Compound; Symmetry; Case; Theory; Remark; Electron affinity [eV]; experiment
orthorhombic hafnium germanate (HfGeO₄); Cmmm; (010) slab, film 13.4 angstroms in thickness; GGA-PBE; -; 5.9; -
monoclinic scandium indium nitride Sc₅InN₆(010) surface; C2/m; film 9.7 angstroms in thickness; GGA-PBE; -; 2.9; -
YSc4N5; Immm; (010) surface, 4.6 Å film; GGA-PBE; -; 2.7; -
B1 rubidium chloride(001) surface; -; film 6.5 angstroms in thickness; GGA-PBEsol; -; 1.2; RbCl (Fm-3m): electron affinity = 0.5 eV (film, photoelectric yield with synchrotron radiation)
trigonal platinum(IV) sulfide (PtS₂); P3̄m1; two-dimensional crystal, 2 layers thick; HSE03; -; 4.7; -
CuPt-ordered AlInP₂(112̄0) surface; -; film 4.0 angstroms in thickness; WC; -; 3.9; -
Ga2SbBi; I-42d; (110) surface, 4.5 Å film; GGA-PBE; -; 3.8; -
monoclinic MoW₂S₃Se₃; Cm; two-dimensional crystal, 2 layers thick; PBE0@PBE; doubtful; 3.5; -
monoclinic SnGeSe₄; C2/m; two-dimensional crystal, 1L; PBE+D3(BJ); -; 5.5; -
indium gallium sulfide InGa₅S₆; -; two-dimensional crystal; HSE06@PBE; doubtful; 3.8; -
MoSSe; Pm; sheet, 2 layers; DFT-LDA; doubtful; 4.4; -
trigonal WSeTe; P3̄m1; two-dimensional crystal, 1L; GGA-PBE; doubtful; 3.1; -
cubic silicon (Si); Ia3̄; (110) slab, d_slab = 7.1 Å, hydrogen termination; GGA-PBEsol; -; 3.6; -
MoSeTe; P63mc; sheet, 2 layers; DFT-LDA; doubtful; 3.7; -
trigonal LN(112̄0) surface; -; film 10.3 angstroms in thickness; optB88-vdW; -; 4.1; LiNbO3 (R3c): electron affinity = 1.5 eV
4H-gallium(II) selenide; -; two-dimensional crystal, 2 layers thick; PBE+D3(BJ); -; 4.0; GaSe (phase not stated): electron affinity = 3.35 eV